When MnS2 (Pa-3) is measured, the volume is 18.76 Å³/atom (diffraction).
Q: What does PBEsol give for manganese disulphide (Pnnm) (remark: not the ground state)?
A: The V/N is 13 Å3/atom.

Q: What does SevenNet-0+D3(BJ) (machine-learned potential) give for HfZrSi2O8 (C222)?
A: The V/N is 12 Å3/atom.

Task: estimate the PET-OMAD-S (machine-learned potential) result for Ga3AlP4 (Amm2) ((001) in-plane biaxial strain of +2%).
Answer: V/N 21 Å3/atom

Q: What does PBEsol give for V6FePd (Pm-3)?
A: The V/N is 13 Å3/atom.

Q: What does r2SCAN give for In2GaSb2As (Imm2)?
A: The V/N is 31 Å3/atom.

Experiment gives PbSnO3 (Fd-3m) at ambient pressure a volume of 15.39 Å³/atom (diffraction).
Q: What does r2SCAN give for PbSnO3 (Pm-3m) (at 20 GPa)?
A: The V/N is 12 Å3/atom.

Task: estimate the PET-OMat-S (machine-learned potential) result for MgHgZn2S4 (P3m1) ((0001) in-plane biaxial strain of +1.2%).
Answer: V/N 23 Å3/atom

Q: What does revPBE+D3(BJ) give for LaAg2AlO4 (C2/m) (10 GPa)?
A: The V/N is 14 Å3/atom.

Experimentally, RuP2 (Pnnm) has a volume of 14.42 Å³/atom (diffraction).
Task: estimate the PET-MAD-S 1.6+D3(BJ) (machine-learned potential) result for marcasite ruthenium diphosphide.
Answer: V/N 14 Å3/atom

Q: What does GFN1-xTB (tight binding) give for Ga2AlPAs2 (P3m1) (-2.4% uniaxial strain along [0001])?
A: The V/N is 22 Å3/atom.

Task: estimate the SevenNet-0 (machine-learned potential) result for Al2InGaO6 (R3).
Answer: V/N 10 Å3/atom

Measurements on ZnS (P63mc) find a volume of 19.81 Å³/atom (4-layer polytype, diffraction).
Q: What does vdW-DF-cx give for 4H-zinc monosulfide?
A: The V/N is 19 Å3/atom.